First-principles data

## orthorhombic ordered Mg0.2Cd0.2Hg0.6S [#44], (100)-oriented surface, 4.1-Å-thick slab
r²SCAN results
surface energy per unit area: 0.3 J m⁻²

## MnZnSe2 [P-3m1], (10-10) surface, 6.5 Å film
LDA results
workfunction: 4.9 eV

## monoclinic PdNb2S3Se3 [#8]
r2SCAN+D3(BJ) results
average interlayer distance d: 5.987 Å

## AuCu3-type YPt3, neutral Pt vacancy, simulation box of 32 atoms
GGA-PBEsol results
mean outward relaxation of the nearest neighbours around the defect: -0.028 Å
largest displacement magnitude among host-lattice atoms: 0.103 Å

## CsGaS2-mC16, (001)-oriented surface, 16.6-Å-thick slab
GGA-PBE results
nearest-neighbor distance averaged over all atoms: 2.625 Å
distance between the top and bottom atomic planes of the slab: 15.56 Å
minimum distance between any two atoms: 2.141 Å

## tetragonal BSbO4 [#82], neutral B vacancy, simulation box of 24 atoms
r2SCAN+D4 results
computed largest gap near EF: 1.252 eV
computed E_LUMO − E_HOMO: 0.056 eV

## Sn2Ge2C [Cm]
r²SCAN results
cell length a: 12.95 Å
unit-cell edge length b: 3.912 Å
c-axis length: 9.850 Å
∠(a, c) of the conventional cell: 118.9 deg

## monoclinic ordered Sn0.5Ge0.5O2 [#5]
GGA-PBE results
computed E_gap: 2.5 eV

## orthorhombic indium monobromide [#63]
r2SCAN+rVV10 results
computed largest gap near EF: 1.567 eV
computed E_LUMO − E_HOMO: 1.567 eV
measured: band gap 2.13 eV (single crystal, 2 K, wavelength-modulated absorption)

## bcc Fe [Im-3m]
GGA-PBE results
total magnetic moment per atom: 2.2 Bohr magnetons per atom
measured: saturation moment per atom 2.2 μB (bcc, 0 K)

## monoclinic ordered In4Se0.5S2.5 [#10]
SevenNet-0 (machine-learned potential) results
remark: doubtful: it relaxed to a cell whose proportions differ from the given one's by over 8%
volume per atom: 27 Å³ per atom

## hexagonal W2MoN3 [#187], neutral Mo vacancy, simulation box of 24 atoms
LDA results
near-Fermi-level density of states (DOS, window half-width ≈ 0.4 eV): 0.442 states/eV per atom

## calcite-type lutetium orthoborate, Ge dopant on a B site, on 1 of 6 sublattice sites
PBE0@PBE results
computed E_LUMO − E_HOMO: 2.376 eV
net magnetic moment of the simulation cell (spin only): 1 μB
largest local magnetic moment (spin contribution): 0.221 μB

## rhombohedral LaGaO3 [R-3c], neutral Ga-on-La antisite, 30-atom cell
GGA-PBE results
computed largest gap near EF: 2.211 eV
computed E_LUMO − E_HOMO: 2.211 eV
measured: undoped LaGaO3 (orthorhombic perovskite, Pnma): band gap 4.4 eV

## rhombohedral ordered Al0.75In0.25Sb0.75As0.25 [#160]
r²SCAN results
me*: 0.16 m₀

## palladium, slab model of the (10-10) surface, approx. thickness 9 Å, Ni instead of the outermost Pd
GGA-PBEsol results
near-Fermi-level density of states (DOS, window half-width ≈ 0.2 eV): 1.774 states/eV per atom
electron spin polarization in an energy window around EF: -66.04 %
largest local magnetic moment (spin contribution): 0.865 μB

## orthorhombic ordered Sc0.8In0.2N [#71], (010)-oriented surface, 4.5-Å-thick slab
GGA-PBEsol results
surface energy per unit area: 1.2 J m⁻²

## hafnium indium carbide MAX phase, (10-10)-oriented surface, 11.5-Å-thick slab
GGA-PBE results
nearest-neighbor distance averaged over all atoms: 2.453 Å
distance between the top and bottom atomic planes of the slab: 10.49 Å
minimum distance between any two atoms: 2.179 Å

## YIn3N4 [Pm-3m], neutral N vacancy (next to 4 In and 2 Y), 32-atom cell
r²SCAN results
mean outward relaxation of the nearest neighbours around the defect: 0.027 Å
largest displacement magnitude among host-lattice atoms: 0.055 Å

## monoclinic ordered Sn0.25Si0.25Ge0.5 [#12], (001)-oriented surface, 7.1 Å thick hydrogen-passivated film
GGA-PBE results
ionization potential (IP): 4.7 eV

## KSnAs [P63mc]
HSEsol results
computed largest gap near EF: 0.781 eV
computed E_LUMO − E_HOMO: 0.781 eV
measured: band gap 0.65 eV (powder, diffuse reflectance)

## In3Al3P2Sb4 [P3m1], Si substituting for P (next to 4 Al), 16.7% Si
GGA-PBE results
remark: doubtful
net magnetic moment of the simulation cell (spin only): 0.498 μB
largest local magnetic moment (spin contribution): 0.021 μB

## hexagonal NaNbO2 [#194], (11-20)-oriented surface, 7.4-Å-thick slab
revPBE results
EA: 1.8 eV

## hexagonal La2Al2I [#194], (11-20)-oriented surface, 6.5-Å-thick slab
GGA-PBEsol results
surface energy per unit area: 1.0 J m⁻²